| Formula | Symmetry | System | Theory | Remark | V/N [Å3/atom] | experiment |
|---|---|---|---|---|---|---|
| rhombohedral La₄Zr₃O₁₂ | R3̄, rhombohedral | +0.5% biaxial strain in the (0001) plane | MACE-MPA-0 (machine-learned potential) | - | 14 | - |
| cubic SiIn | Fm3̄m, cubic | - | DFT-r2SCAN | - | 22 | - |
| CoFe | P-3m1 | -1% biaxial strain in the (10-10) plane | EAM (force field) | - | 11 | unstrained CoFe (Pm-3m): volume 11.66 Å³/atom (diffraction) |
| SnMoS2Se2 | P-6m2 | +1% biaxial strain in the (0001) plane | DFT (LDA) | - | 20 | - |
| monoclinic Se₅S | C2, monoclinic | - | PBE+D3(BJ) | - | 24 | - |
| orthorhombic Ge₂SiC | Pmm2, orthorhombic | at 9 GPa | GFN1-xTB (tight binding) | - | 16 | - |
| orthorhombic Ni₃Ag₃Sn₂ | Pmm2, orthorhombic | - | PET-OMat-S (machine-learned potential) | - | 16 | - |
| monoclinic BiGa₂AlP₄ | Pm, monoclinic | - | PET-OMat-S (machine-learned potential) | - | 23 | - |
| orthorhombic CdZnSnO₄ | Pmc2₁, orthorhombic | at 4 GPa | PW91 | - | 12 | - |
| trigonal InGaN₂ | P3m1, trigonal | - | GFN1-xTB (tight binding) | - | 15 | - |
| monoclinic KLaSiS₄ | P2₁/m, monoclinic | -1% uniaxial strain along [100] | MACE-MPA-0 (machine-learned potential) | - | 27 | - |
| orthorhombic Ir₄CoCu₄Al₇ | Cmm2, orthorhombic | - | DFT-r2SCAN | doubtful | 13 | - |
| tetragonal Ba₂PbHf₃O₉ | P4/mmm, tetragonal | +1.5% biaxial strain in the (110) plane | DFT-PBE | - | 15 | - |
| hexagonal gallium arsenide (GaAs) | P6₃/mmc, hexagonal | - | PET-MAD-S 1.6 (machine-learned potential) | - | 19 | GaAs (F-43m): volume 22.59 Å³/atom (diffraction) |
| monoclinic LiFeTiO₄ | C2, monoclinic | - | DFT-PBE | - | 10 | - |
| orthorhombic Pb₂AlNbO₆ | Pmm2, orthorhombic | - | DFT-PBEsol | - | 12 | - |
| trigonal PbAs₂O₆ | P3̄1m, trigonal | - | MACE-MPA-0 (machine-learned potential) | - | 13 | - |
| tetragonal Ba₂TiRuO₆ | P4/mmm, tetragonal | -1% biaxial strain in the (001) plane | DFT-PBE | - | 13 | - |
| cubic potassium hexabromoselenate (K₂SeBr₆) | Fm3̄m, cubic | +1.5% biaxial strain in the (001) plane | SevenNet-l3i5 (machine-learned potential) | - | 34 | unstrained K2SeBr6 (Fm-3m): volume 30.91 Å³/atom (diffraction) |
| rhombohedral InSc₂AlO₆ | R3, rhombohedral | +1.5% biaxial strain in the (0001) plane | DFT-PBEsol | - | 11 | - |
| cubic carbon (C) | Fd3̄m, cubic | -2% biaxial strain in the (001) plane | PBE+D3 | - | 5 | unstrained C (Fd-3m): volume 5.67 Å³/atom (313 K, diffraction) |
| tetragonal MnFeNi₂ | P4/mmm, tetragonal | - | PET-OMat-S (machine-learned potential) | - | 11 | - |
| rhombohedral CaSrNF | R3m, rhombohedral | -0.5% biaxial strain in the (0001) plane | vdW-DF-cx | - | 17 | - |
| tetragonal silver antimony telluride (AgSbTe₂) | P4/mmm, tetragonal | - | MACE-MPA-0 (machine-learned potential) | - | 29 | volume 27.91 Å³/atom (293 K, diffraction) |